Simulation summary

Rb2CaCdCl6 (Fm-3m, No. 225) by r2SCAN+rVV10 shifted to the HSE06 gap → refractive index in the long-wavelength limit 1.67, electronic contribution to the dielectric constant 2.80, 589 nm refractive index 1.70, Abbe coefficient 44, direct absorption onset at α = 1 μm⁻¹ 6.04 eV, calculated energy difference ΔE (absorption onset minus band gap) 0.36 eV
CsBa2LaBr8 (Pmmm, No. 47) by r2SCAN+rVV10 shifted to the HSE06 gap → refractive index in the long-wavelength limit 1.78, electronic contribution to the dielectric constant 3.17, 589 nm refractive index 1.81, long-wavelength birefringence 0.014, Δn at 589 nm 0.015, Abbe coefficient 35
CaScAlSiO6 (C2, No. 5) by r2SCAN shifted to the HSE06 gap → refractive index in the long-wavelength limit 1.73, electronic contribution to the dielectric constant 2.98, 589 nm refractive index 1.74, long-wavelength birefringence 0.015, Δn at 589 nm 0.014, Abbe coefficient 60
SrCu2GeS4 (C2, No. 5) by r2SCAN shifted to the HSE06 gap → refractive index in the long-wavelength limit 2.45, electronic contribution to the dielectric constant 5.99, 589 nm refractive index 2.63, long-wavelength birefringence 0.282, Δn at 589 nm 0.372, direct absorption onset at α = 1 μm⁻¹ 2.87 eV
AgAlMo2O8 (C2/c, No. 15) by r2SCAN shifted to the HSE06 gap → refractive index in the long-wavelength limit 2.00, electronic contribution to the dielectric constant 3.98, 589 nm refractive index 2.05, long-wavelength birefringence 0.065, Δn at 589 nm 0.074, Abbe coefficient 26
Bi2MnF8 (C2/m, No. 12) by r2SCAN+U shifted to the HSE06 gap → refractive index in the long-wavelength limit 1.82, electronic contribution to the dielectric constant 3.31, 589 nm refractive index 1.85, long-wavelength birefringence 0.025, Δn at 589 nm 0.024, Abbe coefficient 43
Li3GaGeO5 (Pna2_1, No. 33) by r2SCAN shifted to the HSE06 gap → refractive index in the long-wavelength limit 1.69, electronic contribution to the dielectric constant 2.85, 589 nm refractive index 1.71, long-wavelength birefringence 0.010, Δn at 589 nm 0.011, Abbe coefficient 49
WTeO6 (R-3) by r2SCAN shifted to the HSE06 gap → refractive index in the long-wavelength limit 2.24, electronic contribution to the dielectric constant 5.01, 589 nm refractive index 2.34, long-wavelength birefringence 0.026, Δn at 589 nm 0.034, Abbe coefficient 17
V2CoIrSi2 (Pm, No. 6) by r2SCAN shifted to the HSE06 gap → refractive index in the long-wavelength limit 4.56, electronic contribution to the dielectric constant 20.8, 589 nm refractive index 7.10, long-wavelength birefringence 0.053, Δn at 589 nm 0.169, direct absorption onset at α = 1 μm⁻¹ 1.64 eV
C11H11N5O4 (P-1, No. 2) by r2SCAN+rVV10 shifted to the HSE06 gap → refractive index in the long-wavelength limit 1.83, electronic contribution to the dielectric constant 3.36, 589 nm refractive index 1.91, long-wavelength birefringence 0.530, Δn at 589 nm 0.644, Abbe coefficient 13
Sr3SnTe4 (P4/mmm, No. 123) by r2SCAN+rVV10 shifted to the HSE06 gap → refractive index in the long-wavelength limit 3.16, electronic contribution to the dielectric constant 9.97, long-wavelength birefringence 0.610, Δn at 589 nm 0.952, direct absorption onset at α = 1 μm⁻¹ 1.20 eV, calculated energy difference ΔE (absorption onset minus band gap) 0.02 eV
PtH14C10O4 (P-1, No. 2) by r2SCAN+rVV10 shifted to the HSE06 gap → refractive index in the long-wavelength limit 1.81, electronic contribution to the dielectric constant 3.26, 589 nm refractive index 1.86, long-wavelength birefringence 0.327, Δn at 589 nm 0.367, Abbe coefficient 19
Cr3TeI6Br (P3m1, No. 156) by r2SCAN+U+rVV10 shifted to the HSE06 gap → refractive index in the long-wavelength limit 2.66, electronic contribution to the dielectric constant 7.05, 589 nm refractive index 3.27, long-wavelength birefringence 0.128, Δn at 589 nm 0.136, direct absorption onset at α = 1 μm⁻¹ 1.75 eV
K2TaBr2Cl4 (C2/m, No. 12) by r2SCAN+rVV10 shifted to the HSE06 gap → refractive index in the long-wavelength limit 1.90, electronic contribution to the dielectric constant 3.62, 589 nm refractive index 1.70, long-wavelength birefringence 0.096, Δn at 589 nm 0.197, direct absorption onset at α = 1 μm⁻¹ 1.51 eV
Cr4OF11 (P-1) by r2SCAN+U shifted to the HSE06 gap → refractive index in the long-wavelength limit 1.76, electronic contribution to the dielectric constant 3.10, 589 nm refractive index 1.84, long-wavelength birefringence 0.323, Δn at 589 nm 0.468, direct absorption onset at α = 1 μm⁻¹ 2.77 eV
Cs2KYF6 (Fm-3m) by r2SCAN shifted to the HSE06 gap → refractive index in the long-wavelength limit 1.47, electronic contribution to the dielectric constant 2.16, 589 nm refractive index 1.48, Abbe coefficient 88, direct absorption onset at α = 1 μm⁻¹ 8.86 eV, calculated energy difference ΔE (absorption onset minus band gap) 0.09 eV
NASICON Na4Zr2Si3O12 by r2SCAN shifted to the HSE06 gap → refractive index in the long-wavelength limit 1.68, electronic contribution to the dielectric constant 2.82, 589 nm refractive index 1.70, long-wavelength birefringence 0.022, Δn at 589 nm 0.024, Abbe coefficient 49 [experimental value: refractive index 1.692 (at 589 nm, least principal value)]
iron diselenide (Pa-3, No. 205) by r2SCAN shifted to the HSE06 gap → refractive index in the long-wavelength limit 3.67, electronic contribution to the dielectric constant 13.4, 589 nm refractive index 4.25, direct absorption onset at α = 1 μm⁻¹ 1.67 eV, calculated energy difference ΔE (absorption onset minus band gap) 0.08 eV, direct absorption onset at α = 10 μm⁻¹ 2.62 eV
C24H40N2O12 (P-1, No. 2) by r2SCAN+rVV10 shifted to the HSE06 gap → refractive index in the long-wavelength limit 1.66, electronic contribution to the dielectric constant 2.76, 589 nm refractive index 1.69, long-wavelength birefringence 0.212, Δn at 589 nm 0.239, Abbe coefficient 30
h-boron nitride (P6_3/mmc, No. 194) by r2SCAN+rVV10 shifted to the HSE06 gap → refractive index in the long-wavelength limit 1.94, electronic contribution to the dielectric constant 3.78, 589 nm refractive index 1.99, long-wavelength birefringence 0.393, Δn at 589 nm 0.430, Abbe coefficient 32 [experimental value: refractive index 1.8 (hexagonal), electronic permittivity 4.95 (hexagonal, in the basal plane, 298 K, pyrolytic, infrared reflectance), size of the birefringence 0.9 (hexagonal layered (hBN), single crystal, at 250 nm, optically negative, imaging spectroscopic ellipsometry)]
C30H14F10 (P-1, No. 2) by r2SCAN+rVV10 shifted to the HSE06 gap → refractive index in the long-wavelength limit 2.15, electronic contribution to the dielectric constant 4.60, long-wavelength birefringence 1.326, Δn at 589 nm 4.570, direct absorption onset at α = 1 μm⁻¹ 2.03 eV, calculated energy difference ΔE (absorption onset minus band gap) 0.17 eV
Bi2InNbO7 (Imma, No. 74) by r2SCAN shifted to the HSE06 gap → refractive index in the long-wavelength limit 2.43, electronic contribution to the dielectric constant 5.91, 589 nm refractive index 2.56, long-wavelength birefringence 0.058, Δn at 589 nm 0.083, Abbe coefficient 15
Mg3MnI8 (R-3m, No. 166) by r2SCAN+U+rVV10 shifted to the HSE06 gap → refractive index in the long-wavelength limit 2.08, electronic contribution to the dielectric constant 4.31, 589 nm refractive index 2.14, long-wavelength birefringence 0.041, Δn at 589 nm 0.049, Abbe coefficient 23
barium tin hydroxide (P2_1/c, No. 14) by r2SCAN shifted to the HSE06 gap → refractive index in the long-wavelength limit 1.65, electronic contribution to the dielectric constant 2.71, 589 nm refractive index 1.66, long-wavelength birefringence 0.014, Δn at 589 nm 0.014, Abbe coefficient 59